DFT-r2SCAN gives ThZr₂H₇ (I4₁md, No. 109) a density of 7.25 g/cm³, an energy above competing phases of 49 meV/atom, a cohesive energy of 3.92 eV/atom and a states at Fermi level of 0.33 per eV per atom.
DFT-PBE gives Na₄SnO₃ (Cc, No. 9) a formation energy of -1.39 eV per atom.
r²SCAN+U fit to orders predicts that Mn₇O₆F₂ (Imm2, No. 44) (transition: Curie) has a Curie-Weiss temperature by the fit to orders of -693 K.
DFT-PBE gives ThCr2Si2-type SrCo2Si2 (I4/mmm) a net magnetic moment of 0.00 μB per atom.
DFT-r2SCAN gives pyroxene NaMnGe₂O₆ a largest atomic moment of 3.28 μB, a magnetisation of 0.40 T and a lead of parallel spins over the best other order of 2 meV per magnetic atom. As measured, it has an ordered moment of 1.92 μB (for Mn, 3 K, neutron powder diffraction).
DFT-PBEsol gives Sc₂FeRh₄SiB₂ (P4/mbm, No. 127) a mean linear thermal expansion at 300 K in the full quasi-harmonic approximation by PBEsol of 8.6 10⁻⁶/K and a share of the other modes' expansion at 300 K that stiffening modes cancel, by PBEsol of 0.0 %.
DFT-PBEsol predicts that CsBiHf₂O₆ (Pmc2₁, No. 26) has a volume of 14.5 Å³ per atom.
DFT-r2SCAN gives Sc₂PtAl₃ (P6₃/mmc, No. 194) a net magnetic moment of 0.17 μB per atom.